* weberite-type Ag2NiAlF7: r2SCAN+U largest atomic moment 1.76 μB, magnetisation 0.00 T, lead of parallel spins over the best other order -5 meV per magnetic atom [expt.: saturation moment per atom 0.00755 μB (spontaneous moment, extrapolated to 0 K, magnetisation)]
* Pd3 Sb1 (Pmmn): r²SCAN formation energy -0.38 eV/atom
* (010) Fe2 Te2 Y5 surface (Cmcm): r²SCAN work function 2.71 eV
* Se1 Te1 Zn2 (R3m): HSE06+D3 theoretical least direct gap 1.58 eV, density 5.64 g/cm³, energy above competing phases 30 meV/atom [expt.: ZnSe0.5Te0.5 (alloy, F-43m): band gap 2.3 eV]
* TaAs (I41md), slab: large: RPBE adsorption energy of O by RPBE -0.78 eV
* Al1 Bi15 La16 O48 (R3): B3LYP volume 20.1 Å³/atom
* Bi3 In1 Te6 (R3m): r2SCAN+rVV10 formation energy -0.29 eV/atom
* Ca3MoO6 (P21/c): r²SCAN volume 12.8 Å³/atom
* Ag1 Ga1 Hg2 S4 (I-42m): HSE theoretical least direct gap 1.19 eV, theoretical band gap with spin-orbit coupling 1.18 eV, density 6.16 g/cm³, energy above competing phases 2 meV/atom
* Mn1 Ni4 (Cmmm): r²SCAN largest atomic moment 3.54 μB, magnetisation 1.33 T, size of the spin polarisation at Fermi level 45 %, lead of parallel spins over the best other order 32 meV per magnetic atom [expt.: Ni0.8Mn0.2 (alloy): ordered moment 0.98 μB (for Mn, 96 K, in 20 kOe field, neutron diffuse scattering), saturation moment per atom 0.43 μB (96 K, at elevated temperature, not extrapolated to 0 K, magnetization)]
* Pd12SnBi3 (P4/mmm), (114) surface: r²SCAN adsorption energy of C by r2SCAN 3.496 eV, adsorption energy of CH3 by r2SCAN 1.01 eV, adsorption energy of C less that of CH3 by r2SCAN 2.48 eV
* Zr5N2 (C2/c), (111) surface: r2SCAN+rVV10 surface energy 2.30 J/m2
* Be1 Ca1 Gd2 O5 (Pna21): HSE theoretical band gap 5.76 eV
* (10-11) AlB2-type hafnium diboride surface: RPBE (remark: on (10−11), C next to Hf, H to B and Hf) barrier to splitting gaseous CH4 in RPBE 1.057 eV, transition-state energy for splitting CH4 in RPBE 1.06 eV, energy of CH4's fragments side by side in RPBE 0.29 eV
* NbIrTe4 (niobium iridium tetratelluride) (P2/m): r2SCAN+rVV10 magnetic moment 0.00 μB/atom
* RbLaTa2O7 (P4/mmm): HSE theoretical least direct gap 4.07 eV, theoretical band gap with spin-orbit coupling 3.86 eV, density 6.84 g/cm³, energy above competing phases 16 meV/atom [expt.: band gap 3.88 eV (powder, diffuse reflectance)]
* W4Mo5 (I4/mmm), (110) surface, sites: 1: RPA, on RPBE's structures adsorption energy of H in the RPA -0.75 eV, adsorption energy of OH in the RPA -1.30 eV, adsorption energy of H less that of OH in the RPA 0.55 eV
* Ba1 Cd1 F1 P1 (P4/nmm): a fit to the RPA's screening (on r2SCAN's bands) inverse range of the screening 1.25 Å⁻¹
* Ba2 Mg1 P2 (Cmc21): evGW0 theoretical band gap 1.88 eV
* Ba2Ru7O18 (P-1): HSE theoretical band gap 1.14 eV
* Cd3Pd(H2PO3)8·4H2O (P1): r2SCAN+rVV10 volume 10.0 Å³/atom
* N3 Sn2 Ti5 (R-3m): r²SCAN volume 13.3 Å³/atom
* Ca2 S5 Sb2 (P21/c): HSE theoretical band gap 2.14 eV
* melilite-type Sr2MnGe2OS6: HSE theoretical band gap 3.46 eV [expt.: band gap 3.51 eV (optical)]